{"formula": "Ag2CuSi", "sg": "P4/mmm", "xc": "DFT-PBEsol", "ρ0λ within the basal plane [10⁻¹⁶ Ω m²]": 8.383, "bulk resistivity × MFP, c direction [10⁻¹⁶ Ω m²]": 10.40}
{"formula": "YOI", "sg": "R-3m", "xc": "r2SCAN+D3(BJ)", "atomic volume [Å³/atom]": 23}
{"formula": "Ba2Y2AsP", "sg": "Imma", "case": "on the lattice of Ba2Sc2AsP", "xc": "PET-OMAD-S (machine-learned potential)", "lowest ω_opt(Γ) (< 0 if imaginary) [1/cm]": 49.55}
{"formula": "OsPdSb", "sg": "F-43m", "xc": "DFT-PBEsol", "calculated band-gap energy [eV]": 0.0}
{"formula": "CsRbMg2P2", "sg": "P4mm", "xc": "DD-RSH-CAM", "calculated band-gap energy [eV]": 2.4}
{"formula": "SrTa2S5O", "sg": "Cm", "case": "-1% uniaxial strain along [001]", "xc": "r2SCAN+rVV10", "atomic volume [Å³/atom]": 22}
{"formula": "ScGaAl2N4", "sg": "Cmmm", "xc": "DFT-PBEsol", "remark": "without LO-TO splitting", "highest-frequency Γ mode without LO–TO splitting [1/cm]": 734}
{"formula": "Sb2Ga2PAs3", "sg": "Pmm2", "xc": "r2SCAN+SOC", "formation energy [eV per atom]": 0.1}
{"formula": "La2CuSi", "sg": "Pmm2", "xc": "DFT-PBEsol", "electronic DOS in a window of about ±0.2 eV centered on the Fermi energy [states/eV per atom]": 0.768, "Fermi velocity averaged over the Fermi surface [10⁵ m/s]": 2.496, "Drude ħω_p (rms average over x, y and z) [eV]": 2.698, "⟨ρλ⟩ (orientational average) [10⁻¹⁶ Ω m²]": 19.97}
{"formula": "PbCdSnS3", "sg": "P3m1", "case": "+1.5% biaxial strain in the (0001) plane, other dimensions held", "xc": "HISS", "calculated minimum direct band gap [eV]": 1.240, "strain energy [meV atom⁻¹]": 3.697, "average in-plane stress (tensile positive) [GPa]": 1.736}
{"formula": "BaRhO6I", "sg": "P312", "case": "+6.75% shear strain between [11-20] and [0001]", "xc": "SCAN+rVV10", "calculated minimum direct band gap [eV]": 2.180}
{"formula": "KTiF5", "sg": "Immm", "case": "on the lattice of KZrF5", "xc": "BLYP+U", "lowest ω_opt(Γ) (< 0 if imaginary) [1/cm]": -242.9, "average ε∞": 1.933, "orientationally averaged refractive index in the long-wavelength limit": 1.391}
{"formula": "Sc2O3", "sg": "R-3c", "xc": "DFT-HSE06", "formation energy [eV per atom]": -3.7, "observed": "Sc2O3 (cubic, Ia-3): formation enthalpy -1909 kJ/mol"}
{"formula": "KLaHf2O6", "sg": "P4/mmm", "xc": "SevenNet-0 (machine-learned potential)", "remark": "without LO-TO splitting", "highest-frequency Γ mode without LO–TO splitting [1/cm]": 750}
{"formula": "ordered Ga0.25Al0.75N", "sg": "P-43m", "xc": "GW (G₀W₀@r2SCAN)", "calculated minimum direct band gap [eV]": 5.052, "observed": "Ga0.25Al0.75N (alloy, wurtzite, P63mc): band gap 5.25 eV (film, 300 K, deep-UV photoluminescence)"}
{"formula": "MgCu2Se2", "sg": "R-3m", "xc": "PET-OMAD-S (machine-learned potential)", "remark": "without LO-TO splitting", "highest-frequency Γ mode without LO–TO splitting [1/cm]": 305}
{"formula": "ordered CdS0.75Se0.25", "sg": "Cm", "xc": "rev-vdW-DF2", "atomic volume [Å³/atom]": 27}
{"formula": "MgTi2B6", "sg": "P6/mmm", "xc": "DFT-PBEsol", "formation energy [eV per atom]": -0.7}
{"formula": "Si", "sg": "Ia-3", "case": "-3% biaxial strain in the (001) plane", "xc": "SCC-DFTB (tight binding)", "atomic volume [Å³/atom]": 18, "observed": "unstrained Si (Ia-3): volume 18.26 Å³/atom (diffraction)"}
{"formula": "RuRh2Al4", "sg": "Cmmm", "xc": "DFT-r2SCAN", "atomic volume [Å³/atom]": 15}
{"formula": "SrGa3", "sg": "R-3m", "xc": "WC", "electronic DOS in a window of about ±0.2 eV centered on the Fermi energy [states/eV per atom]": 0.336, "Fermi velocity averaged over the Fermi surface [10⁵ m/s]": 7.734}
{"formula": "Sr2Ag2AsPO8", "sg": "Amm2", "xc": "DFT-r2SCAN", "unit cell dimension a [Å]": 7.176, "length of lattice vector b [Å]": 5.983, "unit-cell edge length c [Å]": 9.540, "density [g/cc]": 5.066, "nearest-neighbor distance averaged over all atoms [Å]": 1.843, "minimum distance from Ag to its nearest neighbors [Å]": 2.299}
{"formula": "RbSnS2F", "sg": "P21/m", "xc": "DFT-PBEsol", "atomic volume [Å³/atom]": 24}
{"formula": "CsNa2Bi", "sg": "Pmmn", "xc": "HSE12s", "atomic volume [Å³/atom]": 41}